Computed values

Task: estimate the r2SCAN result for niobium iron antimonide half-Heusler(110) (8.4 Å film) (remark: doubtful).
Answer: nearest-neighbor distance averaged over all atoms 2.431 Å, separation of the film's two opposite outermost atomic planes 6.677 Å and smallest interatomic separation 2.326 Å

Q: What does WC give for a two-dimensional crystal of ordered HfSe1.5S0.5?
A: The calculated band-gap energy is 0.46 eV.

Q: What does PBE+D3(BJ) give for a two-dimensional crystal of 1T-stannic sulfide (1 layer)?
A: The electron affinity is 5.17 eV.
Measurements on SnS2 (P-3m1) find an electron affinity of 4.16 eV (single crystal, 300 K, slight surface contamination, possible band bending, XPS and IPES).

Q: What does PBEsol give for the (11-20) surface of Al2GaP2As (P3m1) (5.9 Å film)?
A: The nearest-neighbor distance averaged over all atoms is 2.358 Å, the separation of the film's two opposite outermost atomic planes is 4.530 Å and the smallest interatomic separation is 2.320 Å.

Task: estimate the r2SCAN result for the F(i)^0 defect in K2PtF6 (potassium hexafluoroplatinate) (P-3) (27-atom cell).
Answer: net magnetic moment of the simulation cell (spin only) 1 μB and maximum local spin moment 0.475 μB

Q: What does PBE give for Ba6N2BiSb (P-6m2)?
A: The mean atomic volume is 34.3 Å³/atom.

Q: What does PBE give for ScTiB4 (Immm)?
A: The ΔHf is -0.93 eV atom⁻¹.

Q: What does PBE give for ScGa(110) (Pm-3m) (14.2 Å film)?
A: The γ_surf is 1.14 J m-2.

Q: What does optB88-vdW give for the P(i)^0 defect in TaNb5AsP5 (Cm) (36-atom cell)?
A: The calculated energy of the lowest unoccupied state relative to the highest occupied state is 0.000 eV.

Q: What does LAK give for Ga2AlN3(010) (Immm) (8.3 Å film)?
A: The electron affinity is 2.97 eV.

Q: What does r2SCAN give for 1T'-molybdenum(IV) telluride?
A: The D(E) averaged from about 0.4 eV below to about 0.4 eV above EF is 0.324 states/eV per atom.

Q: What does PBE+rVV10L give for a two-dimensional crystal of W2MoTeS2Se3 (remark: doubtful)?
A: The valence band maximum below the vacuum level is 5.40 eV.

Q: What does PBEsol give for orthorhombic dicobalt phosphide (remark: doubtful)?
A: The D(E) averaged from about 0.4 eV below to about 0.4 eV above EF is 0.921 states/eV per atom.

Q: What does HSE06 give for ordered In0.8Al0.2P (Cm)?
A: The calculated largest energy gap near the Fermi level is 1.903 eV and the calculated energy of the lowest unoccupied state relative to the highest occupied state is 1.903 eV.
In experiments on In0.8Al0.2P (P63mc), the band gap is 1.8 eV (nanostructure, 300 K, broad cathodoluminescence peak assigned to the shell).

Task: estimate the PBE result for the Cd(B) defect in zircon-type BTaO4 (1 in 6) (remark: doubtful: a missing or small moment may come from starting with too little spin, or none).
Answer: net magnetic moment of the simulation cell (spin only) 0.000 μB and maximum local spin moment 0.000 μB

Task: estimate the PBEsol result for CdZn4S4Se (R3m).
Answer: lowest optical-branch frequency at the BZ center (negative for an imaginary mode) 35.46 cm⁻¹

Task: estimate the PBEsol result for Al2Ga2P2AsSb(010) (Cm) (6.0 Å film).
Answer: electron affinity 5.07 eV

Task: estimate the PBE result for C40 tantalum disilicide.
Answer: D(E) averaged from about 0.4 eV below to about 0.4 eV above EF 0.294 states/eV per atom

Q: What does PET-OMat-S (machine-learned potential) give for Cd2Zn3S3Se2 (R3m)?
A: The C44 is 20.55 GPa, the Poisson's ratio (Voigt–Reuss–Hill average) is 0.314, the longitudinal wave speed cL in a polycrystal is 4.328 km s⁻¹, the polycrystalline shear wave velocity is 2.252 km s⁻¹ and the Debye characteristic temperature from elastic data is 260.4 K.

Task: estimate the PBE result for the (100) surface of cassiterite (tin(IV) oxide) (7.2 Å film).
Answer: valence band maximum below the vacuum level 7.98 eV
In the lab, SnO2 (P42/mnm) shows an ionisation energy of 8.6 eV.

Task: estimate the HSE06 result for the V(O)^0 defect (site 3 of 6) in Ba3HfTi2O9 (Pmm2) (30-atom cell) (remark: doubtful: the moment doesn't fit the electron count, so bands are partly filled on this k-mesh).
Answer: calculated largest energy gap near the Fermi level 2.075 eV, calculated energy of the lowest unoccupied state relative to the highest occupied state 0.000 eV, net magnetic moment of the simulation cell (spin only) 1.5 μB and maximum local spin moment 0.141 μB

Task: estimate the PBEsol result for Fe3CoNi3 (Imm2).
Answer: mean atomic volume 10.7 Å³/atom

Q: What does MEAM (force field) give for MoPt2-type VPt2(110) (8.9 Å film)?
A: The γ_surf is 2.27 J m-2.

Task: estimate the PBE result for NbTi(100) (Cmmm) (8.1 Å film).
Answer: D(E) averaged from about 0.2 eV below to about 0.2 eV above EF 1.306 states/eV per atom